Simulation summary

When cubic GeTe (space group Fm-3m) is calculated with hybrid DFT (HSE06) (remark: doubtful: the step to a band edge, which was taken from another method's bands, may not hold here), the theoretical band-gap energy is 0.34 eV. As measured, GeTe (distorted rock salt, R3m) has a band gap of 0.6 eV.

When TaWCo3Cu (space group R3m) (+1% biaxial strain in the (0001) plane) is calculated with EAM (force field), the cell volume per atom is 13.1 Å³ per atom.

We ran HSE06@PBE on Ru2GeSi (space group P21) (-0.8% uniaxial strain along [001]) (remark: doubtful: the step to a band edge, which was taken from another method's bands, may not hold here) and found that its theoretical band-gap energy is 0.23 eV. In the lab, unstrained RuSi0.5Ge0.5 (alloy, P213) shows a band gap of 0.2 eV (electrical transport).

We ran DFT (PBEsol) on orthorhombic Sc₃BAl₂N₆ (space group Amm2, No. 38) and found that its electron effective mass m* is 0.72 m₀.

We ran DFT (LDA) on rhombohedral ordered Sn₀.₂₅Si₀.₇₅O₂ (space group R3m, No. 160) (at a pressure of 1.5 GPa) and found that its cell volume per atom is 18.7 Å³ per atom.

When cubic V₄Ni₄GaSi₃ (vanadium nickel gallium silicide) (space group P4̄3m, No. 215) is calculated with DFT (PBE), the theoretical band-gap energy is 0.00 eV.

We ran DFT (LDA) on EuZnSiSe4 (space group Ama2) (+1% biaxial strain in the (010) plane) and found that its cell parameter a is 10.53 Å, its unit cell dimension b is 6.072 Å, its lattice parameter c is 10.48 Å, its mass density is 5.560 g/cm³, its mean nearest-neighbor separation is 2.423 Å and its shortest Si–neighbor distance in the first coordination shell is 2.291 Å.

We ran DFT (PBE) on rhodochrosite (manganese carbonate) (space group R3̄c, No. 167) (+1% [112̄0] uniaxial strain) and found that its maximum spin magnetic moment on a single atom is 4.455 μB. In the lab, unstrained MnCO3 (calcite, R-3c) shows an ordered moment of 5 μB (for Mn).

We ran DFT (r2SCAN) on rhombohedral AlBN₂ (space group R3m, No. 160) (remark: doubtful) and found that its hole effective mass (harmonic mean over directions) is 0.676 m₀.

When hexagonal ordered Hg₀.₅Mg₀.₅Se (space group P6₃mc, No. 186) is calculated with HSE06@PBE, the theoretical band-gap energy is 1.05 eV.

When tetragonal CaCdHg₆S₈ (calcium cadmium mercury sulfide) (space group P4̄2m, No. 111) is calculated with DFT (PBE) (remark: doubtful: the gap is so narrow that the bands may be inverted), the hole effective mass (harmonic mean over directions) is 0.128 m₀.

We ran PET-OMAD-S (machine-learned potential) on In2GaAs3 (space group Imm2) (on the lattice of In2GaSb3) (remark: without LO-TO splitting) and found that its ω_max(Γ) is 179 cm-1.